Calculated properties

compound & symmetry & case & functional & calculated bandgap energy [eV] & experiment \\
\hline
orthorhombic AlInAsSb & Pmmn & - & N12 & 0.0 & - \\
hexagonal YFe2C6 (yttrium iron carbide) & P6/mmm & with the lattice vectors of YFe2O6 & DFT (PBEsol) & 0.0 & - \\
monoclinic C4H7I2NTe2 & Cc & - & vdW-DF3-opt2 & 1.6 & - \\
rhombohedral Mg4SnSe5 (magnesium tin selenide) & R-3m & - & HSE06 hybrid DFT & 1.4 & - \\
orthorhombic Sc4PAsBi2 & Imma & ordered, space group C2/m, 46% unlike pairs & HSE06 hybrid DFT & 0.0 & - \\
trigonal Co2Cu4Al9 intermetallic & P-3m1 & - & r2SCAN meta-GGA & 0.0 & - \\
triclinic Zn2HgSe3 (zinc mercury selenide) & P1 & with the lattice vectors of Zn2HgS3 & DD-r²SCANH & 1.5 & - \\
ZnGa2Se4 & Fd-3m & - & GW (G₀W₀@PBEsol) & 1.2 & ZnGa2Se4 (phase not stated): band gap = 2.2 eV (298 K, approximate value) \\
Sc3InO6 & R3 & - & r2SCAN meta-GGA & 4.6 & - \\
RuWO5 & Amm2 & - & DFT (PBEsol) & 0.0 & - \\
rhombohedral La2MgSiO6 & R-3 & ε_biax = -3.6% in the (0001) plane & HSE06 hybrid DFT & 5.1 & - \\
cubic Pt7Ni intermetallic & Fm-3m & - & WC & 0.0 & - \\
tetragonal NiHgC4N4S4 & I-4 & - & DFT (PBEsol) & 0.2 & - \\
cubic Zn4GeSb3 & Pm-3m & with the lattice vectors of Au4GeSb3 & MN12-SX & 0.0 & - \\
tetragonal V2RhPd intermetallic & P4/mmm & - & DFT-LDA & 0.0 & - \\
orthorhombic Al2Se3 (aluminum selenide) & Pna2_1 & - & TPSSh & 1.9 & Al2Se3 (wurtzite, P63mc): band gap = 3.1 eV (298 K) \\
HfTi2Cr2N5 & R3m & R3m order with 20% unlike pairs & HSE06 hybrid DFT & 0.0 & - \\
cubic CaSiO3 perovskite & Pm-3m & -2.25% biaxial strain in the (001) plane & HSE06 hybrid DFT & 6.1 & - \\
tetragonal ordered Mo0.25W0.75Co2 & P-4m2 & - & HSE12 & 0.0 & - \\
tetragonal SbSeO & I4/mmm & with the lattice vectors of BiSeO & HSE06 hybrid DFT & 0.5 & - \\
TaMoNiAl & F-43m & -0.75% uniaxial strain along [001] & r2SCAN meta-GGA & 0.0 & - \\
monoclinic CsBi4Te6 (cesium bismuth telluride) & C2/m & - & HSE06 hybrid DFT & 0.8 & band gap = 0.1 eV (powder, 295 K, infrared diffuse reflectance) \\
triclinic C6H11NO5 & P1 & at 2 GPa & MS2 & 5.2 & - \\
orthorhombic ScGaGe (scandium gallium germanide) & Cmcm & with the lattice vectors of ScSiGe & r2SCAN meta-GGA & 0.0 & - \\
hexagonal Hf6CoSe2 (hafnium cobalt selenide) & P-62m & +0.8% uniaxial deformation along [1-100] & OFR2 & 0.0 & - \\
orthorhombic CsRbAgBi intermetallic & Ama2 & - & WC & 0.7 & - \\
LaPtAuZn2 & P4/nmm & - & DFT-LDA & 0.0 & - \\
Ga2SeTe2 & Imm2 & +2.25% uniaxial strain along [100] & HSE06 hybrid DFT & 1.9 & unstrained Ga2SeTe2 (defect zincblende with ordered vacancy planes, F-43m): band gap = 1.22 eV (optical transmission and reflectance) \\
tetragonal SnTe2 (tin telluride) & I4/mcm & with the lattice vectors of PbTe2 & r²SCAN-L & 0.0 & - \\
Mo3W3Si2 & R32 & +2% biaxial strain in the (0001) plane, other dimensions held & HSEsol+SOC & 0.0 & - \\
orthorhombic CO2 & Pbcn & at 2 GPa & HSE06+D3 & 8.5 & - \\
rhombohedral Hf6NO & R-3 & at 3 GPa & HSE06 hybrid DFT & 0.0 & - \\